Simulation summary

At the GGA-PBEsol level, CuIn (space group P63/mmc) (remark: without LO-TO splitting) shows a highest phonon wavenumber at q = 0 (without LO–TO splitting) of 245 1/cm.
At the r²SCAN level, monoclinic AuPd$_{4}$Sn (space group C2) shows a formation energy of -0.33 eV/atom.
According to DD-RSH-CAM, monoclinic Na$_{2}$Sc$_{2}$SeTe$_{3}$ (space group C2) has a computed E$_{g}$ of 3.39 eV.
At the PET-OMat-S (machine-learned potential) level, tetragonal CoNiSc$_{2}$Zn$_{2}$Zr$_{2}$ (space group I4mm) shows a lowest zone-center optical phonon frequency (negative if imaginary) of 77.89 1/cm.
At the LDA level, TiNbNi (space group I4mm) shows a DOS within ~0.2 eV of E$_{F}$ of 0.858 states/eV per atom and a Fermi-surface average of v$_{F}$ of 3.141 10⁵ m/s.
According to GGA-PBEsol, Cd3ZnTe4 (space group P-43m) has an atomic volume of 32.5 Å³/atom.
At the LDA level, hexagonal Cu$_{2}$LaNi$_{3}$ (space group P6/mmm) (under biaxial strain of -1.2% in the (0001) plane) shows a DOS within ~0.2 eV of E$_{F}$ of 0.564 states/eV per atom.
According to r²SCAN, orthorhombic AuSi$_{2}$SrZn (space group F222) has a DOS within ~0.4 eV of E$_{F}$ of 0.224 states/eV per atom.
According to PET-OMAD-S (machine-learned potential), tetragonal GeP$_{2}$Pb (space group I$\bar{4}$2d) (remark: doubtful: the cell is unstable against strain in DFT) has a C$_{11}$ of 104.2 GPa, a C$_{12}$ of 63.14 GPa, a C$_{13}$ of 37.66 GPa, a C$_{33}$ of 31.46 GPa and a C$_{44}$ of 12.12 GPa.
According to GGA-PBEsol, trigonal KSTl (space group P3m1) has a Debye characteristic temperature from elastic data of 139.6 K.
At the LDA level, tetragonal I$_{5}$In$_{4}$K (space group I4/m) shows a formation energy of -0.91 eV/atom.
At the HSE level, rhombohedral Ag$_{3}$CuS$_{2}$ (space group R$\bar{3}$m) shows a computed E$_{g}$ of 2.57 eV. In experiments on Ag3CuS2 (room-temperature tetragonal, I41/amd), the band gap is 1.05 eV (powder, 300 K, diffuse reflectance).
At the GGA-PBEsol level, orthorhombic Cu$_{2}$PbSeTe$_{2}$ (space group Cmc2$_{1}$) (remark: without LO-TO splitting) shows a highest phonon wavenumber at q = 0 (without LO–TO splitting) of 215 1/cm.
At the GGA-PBEsol level, monoclinic LuO$_{4}$Sr (space group Cm) (remark: doubtful: a missing or small moment may come from starting with too little spin, or none; without LO-TO splitting) shows a highest phonon wavenumber at q = 0 (without LO–TO splitting) of 1022 1/cm.
According to r²SCAN+D3(BJ)-ATM, tetragonal ClF$_{4}$NO (space group I4cm) (P = 1.5 GPa) has an atomic volume of 13.2 Å³/atom.
According to HSE03, cubic CuInIrZr (space group F$\bar{4}$3m) has a lowest zone-center optical phonon frequency (negative if imaginary) of 85.42 1/cm.